1. PtSrH4 (Immm): HSEsol calculated smallest direct gap 2.835 eV
2. NiNaO2 (Pmmn): PET-OMat-S (machine-learned potential) volume 10.4 Å³/atom; vs measured: NiNaO2 (C2/m): volume 9.98 Å³/atom (diffraction)
3. CoHfSi (P4/nmm): GGA-PBEsol lowest optical phonon at the zone centre (negative if imaginary) 108.0 cm⁻¹
4. Ti2WMoC4 (R3m): PET-OMat-S (machine-learned potential) shear modulus (Hill average) 163.4 GPa, Young's modulus (Hill average) 413.7 GPa, elastic constant C11 519.8 GPa, elastic constant C12 160.6 GPa, elastic constant C13 198.7 GPa, elastic constant C33 492.8 GPa
5. alpha-AgGaO2 (R-3m): mTASK calculated widest gap near the Fermi level 1.514 eV, calculated gap between filled and empty levels 1.514 eV; vs measured: band gap 2.38 eV (α, delafossite)
6. LuLiS2 (I4_1/amd): GGA-PBEsol mean electron mass 0.33 m_e
7. SnPd8 (I4/mmm): r²SCAN volume 15.4 Å³/atom
8. M-type TaGdO4 (C2/c), fluorine dopant on an oxygen site (FO) (4-fold site), 1/16 substitution: GGA-PBEsol substitution energy 1.26 eV
9. AlGa4Cu3La2 (P-4m2): BEEF-vdW density of states within about 0.4 eV of the Fermi level 0.486 states/eV per atom
10. TiZr3Hf4 (Pmn2_1), (010) surface, film thickness 12.6 Å: r²SCAN (remark: doubtful) density of states within about 0.2 eV of the Fermi level 0.732 states/eV per atom
11. TiGeO4 (I-4m2), (100) surface, film thickness 5.6 Å: HSE calculated band gap 3.85 eV
12. NbSi2C3 (Imm2), (100) surface, 9.4 Å film: r²SCAN+SOC calculated band gap 0.00 eV